With DFT (PBE), we obtain for a neutral Cr vacancy in CrSi2 (space group I4/mmm) (27-atom cell) a density of states within about 0.4 eV of the Fermi energy of 0.177 states/eV per atom.
Calculations on the (100) face of tetragonal potassium acid fluoride (11.2 Å slab) with r2SCAN meta-GGA yield an electron affinity χ of 0.86 eV.
Calculations on a neutral missing tungsten atom (v_W) (site 2 of 2) in ordered Mo0.25W0.75S2 (space group Imm2) (supercell of 24 atoms) with HSEsol yield a calculated maximum bandgap in the neighbourhood of the Fermi energy of 0.363 eV and a calculated energy gap between occupied and unoccupied states of 0.363 eV. In the lab, Mo0.25W0.75S2 (alloy, P63/mmc) shows an optical gap of 1.9 eV (1 layer, reflectance contrast at room temperature).
Calculations on Pb substituting for Ga in Ga (space group Cmce) (under +2.4% of biaxial strain in the (100) plane, 25% Pb) with DFT (PBE) yield a lattice parameter a of 5.318 Å, a b-axis lattice constant of 7.944 Å, a unit-cell parameter c of 4.685 Å, an average distance from the impurity site to the 7 nearest atoms of 2.995 Å and a per-atom volume change ΔV/V_0 of 18.03 %.
With DFT (PBE), we obtain for substitutional zinc on the aluminum site (Zn_Al) (next to 11 Al, 2 Cu and 2 Ir) in Al8Cu3Ir (space group C222) (Zn doping level: 3.12%) a lattice parameter a of 4.930 Å, an average distance from the impurity site to the 15 nearest atoms of 2.963 Å and a per-atom volume change ΔV/V_0 of -0.031 %.
With DFT (PBEsol), we obtain for the (100) face of MnP-type platinum monosilicide (11.2 Å slab) a density of states within about 0.2 eV of the Fermi energy of 0.274 states/eV per atom.
With PET-OMat-S (machine-learned potential), we obtain for the (010) surface of ZrCS (space group C2/m) (3.6 Å film) a surface energy γ of 0.06 J m⁻².
With PET-OMat-S (machine-learned potential), we obtain for a neutral gold-on-tin antisite defect (Au_Sn) in Au5Sn (space group R32) (24-site supercell, μ_Sn at the Sn-rich limit) a defect formation enthalpy ΔH_f of 0.48 eV.
Calculations on C14 Be2Mo with r2SCAN meta-GGA yield a density of states within about 0.4 eV of the Fermi energy of 0.269 states/eV per atom.
Calculations on Co4MnW3P4 (space group Pm) with DFT (PBE) yield a crystallographic density D_x of 11.11 g/cm3, an average distance from each atom to its closest neighbor of 2.280 Å, a lattice parameter a of 5.887 Å, a b-axis lattice constant of 3.647 Å, a unit-cell parameter c of 6.727 Å and a lattice parameter β (conventional cell) of 90.28 °.
Calculations on the (100) surface of OsSbSe (space group P21/c) (11.7 Å film) with HSE06 hybrid DFT yield a calculated smallest valence-to-conduction band gap at the same k-point of 0.697 eV.
With GFN1-xTB (tight binding), we obtain for Ge2Si9Sn (space group Cm) (remark: doubtful: the gap is so narrow that the bands may be inverted) a directionally averaged hole effective mass (harmonic mean) of 0.233 m0.